Calculated properties

GFN1-xTB (tight binding) gives ordered In0.8Al0.2P0.8Sb0.2 (space group Imm2) (+1.5% uniaxial strain parallel to [010]) a volume of 26.5 Å³ per atom.

LDA predicts that hexagonal trisodium antimonide (space group P63/mmc) has a volume of 27.4 Å³ per atom. Experimentally, it has a volume of 29.48 Å³/atom (diffraction).

HSE06 gives AlCu (space group P42/mmc) a volume of 13.7 Å³ per atom. When AlCu (C2/m) is measured, the volume is 14.03 Å³/atom (diffraction).

SOGGA predicts that IrNi2InB (space group P4/mmm) has a volume of 12.4 Å³ per atom.

LDA predicts that BiCu2CsCl6 (space group R-3) (1.5 GPa) has a volume of 28.9 Å³ per atom.

MACE-MPA-0 (machine-learned potential) gives Zn6S2TeSe3 (space group P1) (-1.5% uniaxial strain parallel to [001]) a volume of 23.2 Å³ per atom.

MACE-MPA-0 (machine-learned potential) gives RhRu (space group Pmmn) a volume of 14.1 Å³ per atom.

PBEsol gives Zn2TiSi (space group P4/mmm) (under biaxial strain of -2% in the (001) plane) a volume of 13.4 Å³ per atom.

MS-B86bl predicts that RhLaP (space group I41md) has a volume of 20.4 Å³ per atom.

HSE06 gives In2CuZr (space group P4/mmm) a volume of 19.5 Å³ per atom.

PBEsol+D3(BJ)-ATM gives Al3B2As4Sb (space group R3m) a volume of 19.5 Å³ per atom.

HSE06+D3(BJ) predicts that ZrTa3Si3GeTe4 (space group Cm) has a volume of 19.9 Å³ per atom.

HSE06 gives V2Pt3Zn (space group P4/mmm) a volume of 14.0 Å³ per atom.

PET-OMAD-S (machine-learned potential) predicts that Na2LaTlI6 (space group R3) (at 2 GPa) has a volume of 36.8 Å³ per atom.

r2SCAN+D3(BJ) gives ordered SbSeBr0.5Cl0.5 (space group Pm) a volume of 29.1 Å³ per atom.

WC predicts that Ag2CsF3 (space group Immm) has a volume of 18.4 Å³ per atom.